Computed values

* tetragonal Zn2CuMgO4 (I-42m), in the MgCdZn2O4 lattice: DFT (r2SCAN) magnetization M 0.12 μB per atom
* NaCaLuH6 (P-6), +0.8% biaxial strain in the (11-20) plane: DFT (r2SCAN) E_strain 0.360 meV/atom, average in-plane stress (σxx + σyy)/2 (tensile > 0) 0.974 GPa
* trigonal Ni2RhCo7 (P3m1): DFT-PBEsol average DOS within approximately ±0.2 eV of the Fermi level 1.018 states/eV per atom, spin polarization near the Fermi level -45.25 %, max. atomic spin moment ms 1.693 Bohr magnetons
* tetragonal Al4Ir2Fe (I4/mmm), in the FeCo2Al4 lattice: WC magnetization M 0.00 μB per atom
* monoclinic C4H4N8O2 (P2_1/c), under 6 GPa pressure: HSE06+D3(BJ) lowest zone-centre optic mode frequency (negative when imaginary) 73.92 1/cm
* trigonal PtSnZrS6 (P3m1), (0001)-plane biaxial strain: +1%, cell clamped out of plane: DFT (LDA) me* 0.56 m_0
* fcc Rn: r2SCAN+D3(BJ) bulk modulus 3 GPa
* trigonal MnMo2S2Se4 (P3m1): rVV10 (remark: not the ground state; doubtful) magnetization M 0.15 μB per atom
* orthorhombic PtHfO4 (Cmmm), P2/m symmetry prior to optimization: HSE06+D3 theoretical VBM–CBM gap 2.21 eV
* monoclinic NiCa2N2 (C2/m), +1% uniaxial deformation along [010]: PBEsol+DMFT maximum long-time d-shell magnetic moment in the paramagnetic phase 0.047 Bohr magnetons, instantaneous d-shell moment (maximum over sites) 1.044 Bohr magnetons
* trigonal ZnHg3Mg2S6 (P3m1), under 1 GPa pressure: DFT-PBEsol hole effective mass mh* harmonically averaged over directions 0.276 m_0
* cubic CoTi (Pm-3m), -2.4% uniaxial deformation along [111]: vdW-DF mean atomic volume 13.5 A^3/atom
* powellite (calcium molybdenum oxide), +0.8% (100) biaxial strain: hybrid DFT (HSE06) theoretical VBM–CBM gap 5.04 eV [experimental value: unstrained CaMoO4 (I41/a): band gap 4.76 eV (single crystal, optical absorption edge)]
* tetragonal In3Co (P4_2/mnm), +0.75% uniaxial deformation along [110]: DFT (r2SCAN) (remark: doubtful: the average over energy may be far from the value at the Fermi level itself, and can even change the other way) average DOS within approximately ±0.4 eV of the Fermi level 0.414 states/eV per atom
* Ba2CdS3 (Pnma): BLYP theoretical lowest direct bandgap 2.007 eV
* cubic PdK2H6 (Fm-3m): DD-RSH-CAM theoretical VBM–CBM gap 6.17 eV
* rhombohedral SrB2PtO6 (R-3), -1.2% (0001) biaxial strain: hybrid DFT (HSE06) theoretical lowest direct bandgap 4.361 eV, hole effective mass mh* harmonically averaged over directions 2.242 m_0, E_strain 2.724 meV/atom, average in-plane stress (σxx + σyy)/2 (tensile > 0) -2.941 GPa
* Co2Pt2Cu3 (C2/m), +1.5% biaxial strain in the (001) plane, other dimensions held: HSE03 magnetization M 0.70 μB per atom
* tetragonal Pd9Co2Mn (P4/mmm): DFT (r2SCAN) C13 145.1 GPa, C33 225.9 GPa, C44 85.77 GPa, max. atomic spin moment ms 4.235 Bohr magnetons, Hill-averaged Poisson ratio 0.340, aggregate compressional wave velocity VP 4.847 km/s
* AlVO3 (C2/m), spins parallel: DFT (r2SCAN) max. atomic spin moment ms 1.860 Bohr magnetons
* orthorhombic Zn3SiO (Imma): DFT-PBEsol average DOS within approximately ±0.2 eV of the Fermi level 0.214 states/eV per atom
* monoclinic GaAlN2 (P2_1/m): r2SCAN+D3(BJ) average DOS within approximately ±0.2 eV of the Fermi level 0.204 states/eV per atom
* hexagonal InNaAsH (P6_3mc): DFT (r2SCAN) bulk modulus 31 GPa
* trigonal Hg5PbS4Se2 (P3m1): DFT (r2SCAN) density ρ 7.226 g cm⁻³, ⟨dNN⟩ 2.617 Å, a-axis lattice constant 4.261 Å, c lattice constant 21.86 Å, avg. NN distance at the Hg site (4 neighbors) 2.602 Å